Ti3S4 (space group P63/m, No. 176), (0001)-oriented surface, 5.0 Å thick film
functional: PBE
electronic density of states near the Fermi level (within about 0.2 eV): 0.870 states/eV per atom

WTiK2O6 (space group Amm2, No. 38), substitutional Cl on the O site (ClO) (next to 1 W), sublattice concentration 1/18
functional: PBEsol
lattice parameter along the a axis: 7.867 Å
cell length b: 5.752 Å
cell length c: 5.746 Å
mean separation between the doped site and its nearest neighbour (NN): 2.529 Å
ΔV_atom/V_atom: 5.045 %

Al2GaInN4 (space group P-42m, No. 111), substitutional Zn on the Al site (ZnAl), 12.5% Zn substitution
functional: PBEsol
calculated largest gap near E_F: 1.647 eV
calculated occupied-unoccupied gap: 0.000 eV

SrBiO2Cl (space group Cmcm)
functional: r2SCAN
lattice parameter along the a axis: 5.733 Å
cell length b: 12.46 Å
cell length c: 5.613 Å
expt.: a = 5.711, b = 12.408, c = 5.589 Å (powder X-ray diffraction, on the paper's own axes)

rock-salt CaO (space group Fm-3m, No. 225), (110)-oriented surface, 13.3 Å thick film
functional: MACE-MPA-0+D3(BJ) (machine-learned potential)
E_surf: 1.85 J/m²
expt.: CaO (Fm-3m): mean surface energy 1.31 J/m² (heat of solution)

ZrHfCo4Si2Ge2 (space group Amm2, No. 38)
functional: PBE
E_form: -0.57 eV atom⁻¹

GaBAsN (space group Cm, No. 8)
functional: PBEsol
compression modulus: 144 GPa

LiF (space group Fm-3m), (001) surface, 9.8 Å film
functional: PBE+D3(BJ)
ionization potential: 7.80 eV
expt.: LiF (Fm-3m): ionisation energy 12.3 eV (approximate; called work function, vacuum level to valence band top)

MnFePdNi (space group P4mm), (110) surface, 7.6 Å film
functional: r2SCAN
electronic density of states near the Fermi level (within about 0.2 eV): 0.546 states/eV per atom
electron spin polarization in an energy window around E_F: -44.85 %
largest local spin magnetic moment μ_spin: 4.183 Bohr magnetons

ScZr3N (space group Cmcm)
functional: PET-OMat-S (machine-learned potential)
compression modulus: 99 GPa

SnGe2N4 (space group P21/m), neutral Sn vacancy, 28-atom cell, from the pure elements
functional: r2SCAN+rVV10
remark: doubtful: it includes the strain energy of another functional's geometry
formation energy E_f: 7.94 eV

ScSbO4 (space group I-4, No. 82), substitutional F on the O site (FO), 6.25% F substitution
functional: PBE
total spin magnetic moment of the cell: 1 Bohr magnetons
largest local spin magnetic moment μ_spin: 0.227 Bohr magnetons

ZrTaC2 (space group R-3m), P substituting for C, 1 in 14
functional: RPBE
electronic density of states near the Fermi level (within about 0.4 eV): 0.289 states/eV per atom

GaBi2ScO6 (space group R3, No. 146), substitutional Pb on the Bi site (PbBi) (site 1 of 2), sublattice concentration 1/8
functional: PBE
remark: doubtful: it includes the strain energy of another functional's geometry
substitution energy E_sub: 1.20 eV

Ir3Zr2Li3B (space group R3m, No. 160), substitutional C on the B site (CB), sublattice concentration 1/4
functional: PET-MAD-S 1.6 (machine-learned potential)
substitution energy E_sub: 1.00 eV

Fe2Ru (space group Fmmm, No. 69), (001)-oriented surface, 12.4 Å thick film
functional: PBE
workfunction: 4.62 eV